Simulation summary

PET-OMat-S (machine-learned potential) run on Co3FeSe8 (R-3, no. 148) finished: atomic volume = 16.6 Å³ per atom
r²SCAN run on Ga3Y (Pm-3m, no. 221) finished: atomic volume = 19.1 Å³ per atom
SevenNet-l3i5 (machine-learned potential) run on CdNi2Si (P6_3/mmc, no. 194) finished: atomic volume = 14.0 Å³ per atom
LAK run on C3GeSi2 (P3m1, no. 156) finished: atomic volume = 11.4 Å³ per atom
PET-OMat-S (machine-learned potential) run on NiAl2 (C2/m), -1.5% biaxial strain in the (001) plane finished: atomic volume = 13.2 Å³ per atom
r²SCAN run on tin dioxide (SnO2) (P6_3/mmc, no. 194) finished: atomic volume = 28.8 Å³ per atom [observed: SnO2 (P42/mnm): volume = 11.91 Å³/atom (diffraction)]
r²SCAN run on ordered Zr0.125Ti0.875Si (Pmmm, no. 47) finished: atomic volume = 14.9 Å³ per atom
PET-OMAD-S (machine-learned potential) run on AgAuCl6CsK (F-43m, no. 216) finished: atomic volume = 25.8 Å³ per atom
GGA-PBEsol run on Ru2CuAl (Pmn21), +1.5% biaxial strain in the (001) plane finished: atomic volume = 13.2 Å³ per atom
PET-OMat-S+D3(BJ) (machine-learned potential) run on AlAuSe2 (Pmn2_1, no. 31), ε_[100] = +1.2%, uniaxial finished: atomic volume = 23.2 Å³ per atom
PBE+D3(BJ) run on MoPtSe3Te (P3m1, no. 156) finished: atomic volume = 20.9 Å³ per atom
GFN1-xTB (tight binding) run on AlAsInP (R3m, no. 160), ε_biax = +2% in the (0001) plane finished: atomic volume = 24.2 Å³ per atom
GGA-PBE run on GeSiW (I4mm, no. 107), ε_biax = +1.5% in the (001) plane finished: atomic volume = 14.9 Å³ per atom
SevenNet-0 (machine-learned potential) run on GeMg2O6Sn (R3, no. 146), ε_[11-20] = +2%, uniaxial finished: atomic volume = 11.0 Å³ per atom
SevenNet-0 (machine-learned potential) run on Au4Zr3 (R-3, no. 148) finished: atomic volume = 20.0 Å³ per atom
PET-OMAD-S (machine-learned potential) run on B4NbZr (P6/mmm, no. 191) finished: atomic volume = 9.5 Å³ per atom
GGA-PBE run on InN2Y (I4_1/amd, no. 141) finished: atomic volume = 14.0 Å³ per atom
GGA-PBE run on BiCs4F12Ta (P-3m1, no. 164), ε_[1-100] = -3%, uniaxial finished: atomic volume = 23.4 Å³ per atom
GGA-PBEsol run on niobium diantimonide (NbSb2) (C2/m, no. 12) finished: atomic volume = 22.2 Å³ per atom [observed: volume = 22.35 Å³/atom (diffraction)]
GGA-PBEsol run on C5Ti6 (C2/m, no. 12) finished: atomic volume = 10.9 Å³ per atom
GGA-PBE run on bismuth nickelate (BiNiO3) (R3c, no. 161), without spin polarization finished: atomic volume = 11.7 Å³ per atom
MEAM (force field) run on Co2Fe3 (I4/mmm, no. 139), ε_biax = +2.25% in the (001) plane finished: atomic volume = 11.8 Å³ per atom
MACE-MPA-0 (machine-learned potential) run on C2CrTi (R-3m, no. 166), ε_[11-20] = +2%, uniaxial finished: atomic volume = 9.0 Å³ per atom
GFN1-xTB (tight binding) run on Ga4N3P (P-43m, no. 215) finished: atomic volume = 15.2 Å³ per atom
GGA-PBE run on B2CCdSi (Ima2, no. 46), pressurized to 9 GPa finished: atomic volume = 12.3 Å³ per atom
GGA-PBEsol run on ε-ditungsten carbide, ε_biax = -1.2% in the (10-10) plane finished: atomic volume = 12.2 Å³ per atom
GGA-PBEsol run on In2Ga2AsSb3 (Cm) finished: atomic volume = 29.9 Å³ per atom
r²SCAN run on SiGe (P63/mmc) finished: atomic volume = 17.9 Å³ per atom
PET-MAD-S 1.6 (machine-learned potential) run on SnPbSi2Ge4 (Fmm2), -4.5% biaxial strain in the (001) plane finished: atomic volume = 24.5 Å³ per atom
EAM (force field) run on AuAg3 (Pmmn), +1.2% uniaxial strain along [010] finished: atomic volume = 17.0 Å³ per atom
LDA run on ordered W0.5Mo0.5Se2 (P-6m2, no. 187) finished: atomic volume = 19.6 Å³ per atom
r²SCAN run on HfO2Sr (R3m, no. 160) (remark: doubtful) finished: atomic volume = 18.6 Å³ per atom